DFT results

We ran DFT-r2SCAN on Ir-193 Moessbauer spectrometry of Y$_2$Ir$_2$Zn$_{15}$ (R$\bar{3}$m) and found that its quadrupole splitting (QS) at the Ir site is -0.26 mm/s. When Fe$_2$RhAu (I4/mmm) is calculated with DFT-r2SCAN, the magnitude of the Au quadrupole coupling constant is 177 MHz and the highest nuclear quadrupole resonance frequency of gold is 88.4 MHz. We ran DFT-r2SCAN on Au-197 Moessbauer spectrometry of Sc$_2$Cu$_3$Au (P4mm) and found that its quadrupole splitting (QS) at the Au site is -1.84 mm/s, its main component V$_{zz}$ of the EFG tensor at Au is -17.4 ×10²¹ V/m² and its asymmetry parameter of the electric field gradient at Au is 0.00. We ran HSE06 + SOC on n-type carriers in sodium octahydridotriborate (Pmn2$_1$) and found that its thermoelectric power at room temperature and a carrier density of 1e+18 cm⁻³ is -632 μV K⁻¹, its thermoelectric power at room temperature and a carrier density of 1e+19 cm⁻³ is -434 μV K⁻¹, its thermoelectric power at room temperature and a carrier density of 1e+20 cm⁻³ is -238 μV K⁻¹ and its thermoelectric power at room temperature and a carrier density of 1e+21 cm⁻³ is -70 μV K⁻¹. When Ni5Al (Cmmm) is calculated with r2SCAN + SOC, the anisotropy constant K is 0.017 MJ/m³ and the E$_{MCA}$ is 0.0014 meV per magnetic atom. We ran DFT-r2SCAN on the 193Ir Mössbauer spectrum of Sr2NiIrGa4 (Amm2) and found that its quadrupole splitting (QS) at the Ir site is 2.97 mm/s, its main component V$_{zz}$ of the EFG tensor at Ir is 19.0 ×10²¹ V/m² and its asymmetry parameter of the electric field gradient at Ir is 0.27. We ran r2SCAN + SOC on electrons in Ge3As2Se6 (R-3m) (remark: The undoped crystal's own electrons and holes change the coefficient by 10 μV/K or more up to 10¹⁹ per cm³ at 600 K and up to 10²⁰ at 900 K, and the second set's often at heavier doping and lower temperature too. Those values, of which some even have their sign reversed, hang on the gap, and on giving electrons and holes the same relaxation time. r2SCAN usually makes a gap too narrow. HSE06 gives these bands a gap of 0.54 eV) and found that its maximum PF/τ at room temperature with a Seebeck coefficient of at least 100 μV/K in magnitude is 13 ×10¹⁰ W/(m K² s) and its maximum PF/τ at 600 K with a Seebeck coefficient of at least 100 μV/K in magnitude is 21 ×10¹⁰ W/(m K² s). When NaBa3RuIrO9 (P63mc) is calculated with r2SCAN + SOC, the anisotropy constant K is 1.46 MJ/m³ and the E$_{MCA}$ is 0.99 meV per magnetic atom. We ran DFT-r2SCAN on UPd2Al3 (P6/mmm) and found that its shear modulus is 74.0 GPa, its elastic modulus (E) is 185 GPa, its Poisson's ratio ν is 0.25, its K is 125 GPa, its elastic anisotropy (universal index) is 0.04 and its bulk/shear modulus ratio is 1.69. As measured, it has a bulk modulus of 159 GPa (powder, 295 K, synchrotron XRD in diamond anvil cell). When Ir-193 Moessbauer spectrometry of Co$_2$IrSb$_6$ (P$\bar{3}$1m) is calculated with DFT-r2SCAN, the quadrupole splitting (QS) at the Ir site is -0.31 mm/s, the main component V$_{zz}$ of the EFG tensor at Ir is -2.04 ×10²¹ V/m² and the asymmetry parameter of the electric field gradient at Ir is 0.00. We ran DFT-r2SCAN on Ta$_{14}$WIr (Cmmm) and found that its asymmetry parameter of the electric field gradient at W is 0.11, its main component V$_{zz}$ of the EFG tensor at Ir is 4.24 ×10²¹ V/m², its asymmetry parameter of the electric field gradient at Ir is 0.93, its magnitude of the Ir quadrupole coupling constant is 83.7 MHz and its highest nuclear quadrupole resonance frequency of iridium is 47.5 MHz. When a-Sr$_{0.9}$Mg$_{0.1}$O deposited on gallium nitride is calculated with r2SCAN with hybrid band edges (remark: a learned potential made the glass; this method failed a lab check: barrier for electrons), the ΔE$_c$ (barrier for electrons) is 1.152 eV.